Simulation summary

cubic HfGe [F-43m] (lattice fixed to that of PbGe) was studied in RPBE (remark: without LO-TO splitting), where its highest phonon wavenumber at q = 0 (without LO–TO splitting) equals 146 1/cm.
Within DFT-r2SCAN, tetragonal V2CN [P4/mmm] (remark: without LO-TO splitting) is found to have a highest phonon wavenumber at q = 0 (without LO–TO splitting) of 610 1/cm.
Within DFT-PBE, tetragonal PbCl2 [P4_2/mnm] (remark: without LO-TO splitting) is found to have a highest phonon wavenumber at q = 0 (without LO–TO splitting) of 225 1/cm.
Within DFT-PBEsol, a sheet of Sb2Te3 (remark: without LO-TO splitting) is found to have a highest phonon wavenumber at q = 0 (without LO–TO splitting) of 179 1/cm.
P-AuBr was studied in r²SCAN+D4 (remark: without LO-TO splitting), where its highest phonon wavenumber at q = 0 (without LO–TO splitting) equals 243 1/cm.
alpha-Co [P6_3/mmc] (biaxial ε∥ = +1.2%, (0001) plane) was studied in PET-OMat-S (machine-learned potential) (remark: without LO-TO splitting), where its highest phonon wavenumber at q = 0 (without LO–TO splitting) equals 265 1/cm.
Within PBEsol+D3, orthorhombic In2GaSb3 [Imm2] (remark: without LO-TO splitting) is found to have a highest phonon wavenumber at q = 0 (without LO–TO splitting) of 212 1/cm.
In the lab, Si0.5Ge0.5 (diamond-type random alloy, Fd-3m) shows a highest zone-centre phonon of 490 cm⁻¹ (film, 300 K, Raman scattering). Within GFN1-xTB (tight binding), monoclinic SiGe [P2_1/m] (+2% (001) biaxial strain, out-of-plane dimension fixed) (remark: without LO-TO splitting) is found to have a highest phonon wavenumber at q = 0 (without LO–TO splitting) of 389 1/cm.
As measured, Ba2CaTeO6 (Fm-3m) has a highest zone-centre phonon of 748 cm⁻¹ (powder, Raman). Ba2CaTeO6 [Fm-3m] was studied in DFT-PBEsol (remark: without LO-TO splitting), where its highest phonon wavenumber at q = 0 (without LO–TO splitting) equals 735 1/cm.
orthorhombic Al2Sc2InGa2N7 [Imm2] was studied in PET-OMAD-S (machine-learned potential) (remark: without LO-TO splitting), where its highest phonon wavenumber at q = 0 (without LO–TO splitting) equals 716 1/cm.
Within DFT-PBE, GaAlAsSb [R3m] (remark: without LO-TO splitting) is found to have a highest phonon wavenumber at q = 0 (without LO–TO splitting) of 314 1/cm.
Experiment gives ZnGa2Se4 (I-4) a highest zone-centre phonon of 259 cm⁻¹ (room-temperature Raman). Within DFT-PBEsol, defect chalcopyrite ZnGa2Se4 (remark: without LO-TO splitting) is found to have a highest phonon wavenumber at q = 0 (without LO–TO splitting) of 254 1/cm.